Simulation summary

Compound; Symmetry; System; experimental value; Method; Calculated VBM–CBM gap [eV]
CdHgO2; P3m1; -; -; r2SCAN meta-GGA; 0.00
ordered GeS0.5Se0.5; Cm; -; GeS0.5Se0.5 (alloy, Pnma): band gap 1.28 eV (optical absorption); GGA-PBE; 0.26
PtSe2; -; sheet, two layers, parallel, Se over a deeper Se; -; r²SCAN+rVV10; 0.68
Mg2 S3 Se1 Zn2; Cm; 2/2 superlattice; -; r2SCAN meta-GGA; 2.91
MoS2; -; sheet, two layers, turned 180°, S over Mo; -; MS2; 1.30
rock-salt cesium chloride; Fm-3m; -; CsCl (Pm-3m): band gap 8.2 eV; GW (G0W0@PBE); 7.54
HfS2; -; sheet, two layers, parallel, S over S; -; HSE06@PBE; 2.01
gallium selenide; -; sheet, 2L, parallel orientation, Se eclipsing Se; -; PBEsol+D3(BJ); 1.86
tungsten disulfide; -; sheet, double layer, interlayer rotation 180°, S at the W top site; -; HSE06 hybrid DFT; 1.92
Ta2 Ti1 W2 Zr1; Pmna; 2/2 superlattice; -; GGA-PBE; 0.00
molybdenum ditelluride; -; sheet, 2L, θ = 180°, Te atop Te; -; HSEsol; 1.56
ordered InSe0.5S0.5; -; sheet; -; DFT-LDA; 1.54
Al1 Ga1 Hg1 S4; I-4; 1/1 superlattice; -; HSE06@PBE; 2.88
hafnium diselenide; -; sheet; -; HSE06+D3(BJ)-ATM; 1.19
Pb2 S1 Se2 Sn2 Te1; P4/mmm; 2/2 superlattice; -; HSE06 hybrid DFT; 0.00
ordered MgTe0.5Se0.5; P4/nmm; 4/4 superlattice; -; GLLB-SC; 2.30